{"compound": "V2Zn4O9", "space_group": "No. 4", "method": "r²SCAN", "calculated E_g (direct) [eV]": 2.73}
{"compound": "ordered Bi2Te1.5Se1.5", "space_group": "No. 160", "method": "HSE06+D3", "calculated E_g (direct) [eV]": 0.40, "calculated band gap in the presence of spin-orbit coupling [eV]": 0.22, "mass density [g/cm^3]": 8.15, "energy relative to the most stable decomposition products [meV/atom]": 0}
{"compound": "InYBa2Se5", "space_group": "No. 36", "method": "HSE", "calculated E_g (direct) [eV]": 2.03, "calculated band gap in the presence of spin-orbit coupling [eV]": 1.92, "expt.": "band gap = 2.31 eV (powder, diffuse reflectance)"}
{"compound": "SrY2O4", "space_group": "Pnma", "method": "HSE", "calculated E_g (direct) [eV]": 5.33, "mass density [g/cm^3]": 5.36, "energy relative to the most stable decomposition products [meV/atom]": 1, "expt.": "band gap = 6.1 eV (vacuum-ultraviolet reflectance), density = 5.28 g/cm³ (polycrystal, 298 K, 98.8% dense, geometric measurement)"}
{"compound": "ordered CuIn0.5Al0.5Te2", "space_group": "No. 82", "method": "HSE", "calculated E_g (direct) [eV]": 1.55}
{"compound": "BiTlTe2", "space_group": "No. 166", "method": "HSE", "calculated E_g (direct) [eV]": 0.67, "calculated band gap in the presence of spin-orbit coupling [eV]": 0.00}
{"compound": "Al3LiAs2Te2", "space_group": "No. 115", "method": "HSE", "calculated E_g (direct) [eV]": 2.13, "calculated band gap in the presence of spin-orbit coupling [eV]": 1.96}
{"compound": "Cu2BaGeTe4", "space_group": "No. 40", "method": "HSE", "calculated E_g (direct) [eV]": 0.48, "calculated band gap in the presence of spin-orbit coupling [eV]": 0.19}
{"compound": "Na2HgO2", "space_group": "I4/mmm", "method": "HSE", "calculated E_g (direct) [eV]": 3.04, "calculated band gap in the presence of spin-orbit coupling [eV]": 2.88}
{"compound": "LiNaTe", "space_group": "No. 62", "method": "HSE06+D3", "calculated E_g (direct) [eV]": 3.62, "calculated band gap in the presence of spin-orbit coupling [eV]": 3.21, "mass density [g/cm^3]": 3.96, "energy relative to the most stable decomposition products [meV/atom]": -54}
{"compound": "LiRbS", "space_group": "No. 129", "method": "HSE", "calculated E_g (direct) [eV]": 3.91}
{"compound": "In2Hg3Se6", "space_group": "No. 146", "method": "HSE", "calculated E_g (direct) [eV]": 0.95, "calculated band gap in the presence of spin-orbit coupling [eV]": 0.81}